First-principles data

Au3Cu3In2 (space group Amm2, orthorhombic) was studied in r2SCAN, where its volume equals 16.5 Å³/atom.
In the lab, unstrained HgSe (F-43m) shows a volume of 28.07 Å³/atom (diffraction). zinc-blende HgSe (space group F-43m) (-1.2% biaxial strain in the (111) plane) was studied in PBE, where its volume equals 30.2 Å³/atom.
Mg4ZrSnO8 (space group P2/m, monoclinic) was studied in PBEsol, where its volume equals 11.3 Å³/atom.
Within PBEsol, Sc2MgCdGa2O8 (space group Pm, monoclinic) is found to have a volume of 11.8 Å³/atom.
Cd3CS (space group Pmmm, orthorhombic) was studied in PBE, where its volume equals 21.0 Å³/atom.
Within Stillinger-Weber (force field), Cd3ZnSe2Te2 (space group P3m1, trigonal) (-1.5% uniaxial strain along [0001]) is found to have a volume of 29.0 Å³/atom.
Within PBEsol, ordered Ge0.25Si0.75 (space group R3m, rhombohedral) (-2.4% biaxial strain in the (0001) plane) is found to have a volume of 20.0 Å³/atom.
Rb4K2Fe2O5 (space group C2/m, monoclinic) was studied in PBE+U, where its volume equals 22.5 Å³/atom.
AlB2N3 (space group P63/mmc, hexagonal) was studied in PBE+D3(BJ), where its volume equals 11.2 Å³/atom.
Within PBE, ordered Sc0.8In0.2N (space group C2/m, monoclinic) is found to have a volume of 11.8 Å³/atom.
Within r2SCAN+D3(BJ), ordered ScTe0.5Se0.5 (space group P3m1, trigonal) is found to have a volume of 24.6 Å³/atom.
Within PBE, RhCo2 (space group P-6m2) is found to have a volume of 12.2 Å³/atom.
Within r2SCAN+D3(BJ), Al2TeSe (space group P3m1) is found to have a volume of 28.0 Å³/atom.
In2BAs3 (space group P3m1) was studied in PBE, where its volume equals 24.3 Å³/atom.
Within PBE, HfTi2VS8 (space group Pmmm, orthorhombic) (-2% biaxial strain in the (100) plane) is found to have a volume of 19.9 Å³/atom.
HfZr2N3 (space group P2/m, monoclinic) was studied in PBE, where its volume equals 12.0 Å³/atom.
Within LDA, SnGe3SSe3 (space group Pm, monoclinic) (+1.2% uniaxial strain along [010]) is found to have a volume of 21.8 Å³/atom.
Within PBEsol, NbMnPb (space group P-62m) is found to have a volume of 18.3 Å³/atom.
Within SevenNet-0 (machine-learned potential), Ag2TaNbO6 (space group R3, rhombohedral) is found to have a volume of 12.7 Å³/atom.
2H-WSSe (space group P63mc, hexagonal) was studied in PBE+D3(BJ), where its volume equals 18.6 Å³/atom.
rubidium hexafluorosilicate (space group Fm-3m, cubic) (+1% uniaxial strain along [111]) was studied in vdW-DF, where its volume equals 17.1 Å³/atom.
Cu3In2AlO6 (space group C2/m, monoclinic) (+3% uniaxial strain along [001]) was studied in PBEsol+D3, where its volume equals 12.3 Å³/atom.
Within PBEsol, In2Ga2AlP5 (space group R3m, rhombohedral) is found to have a volume of 22.2 Å³/atom.
Experiment gives Cr (Im-3m) a volume of 11.99 Å³/atom (diffraction). Within LDA, bcc chromium (remark: doubtful) is found to have a volume of 10.9 Å³/atom.